Calculated properties

Crystal, Space group, System, Functional, Remark, Result, measured
wurtzite CuH, -, -, GGA-PBE, -, bulk modulus B0 114 GPa, "bulk modulus = 72 GPa (wurtzite, powder, equation of state from earlier experiment)"
Sr2Ta2O7, Fd-3m, -, GGA-PBE, -, "lowest optical phonon frequency at Γ (imaginary shown as negative) 48.57 1/cm; orientationally averaged electronic relative permittivity εr,∞ 4.954; isotropically averaged refractive index n(λ → ∞) 2.226; signed birefringence (nε − nω) 0.000", -
B4N3P, Cm, -, GFN1-xTB (tight binding), -, directionally averaged hole effective mass (harmonic mean) 0.545 m_0; Hill shear modulus 234.1 GPa; Hill-averaged Young's modulus 552.3 GPa; Voigt-Reuss-Hill Poisson ratio ν_VRH 0.179; empirical-model Hv 35.35 GPa, -
HfZr4N5, I4/m, -, revPBE, -, atomic volume 12.3 Å³/atom, -
TaNbC2, P4/mmm, "(110) biaxial strain, ε = -1.5%", GGA-PBE, -, N(E) within ~0.2 eV of EF 0.321 states/eV per atom; average Fermi velocity 8.921 10⁵ m/s, -
CrVO3, R3c, -, vdW-DF-cx, -, atomic volume 9.5 Å³/atom, -
KLaHf2O6, Amm2, -, revPBE, -, directionally averaged hole effective mass (harmonic mean) 1.448 m_0, -
wurtzite AlSb, -, under +1.5% shear between [1-100] and [0001], GGA-PBEsol, doubtful, "orientationally averaged electronic relative permittivity εr,∞ 11.74", unstrained AlSb (F-43m): electronic permittivity = 10.24 (300 K)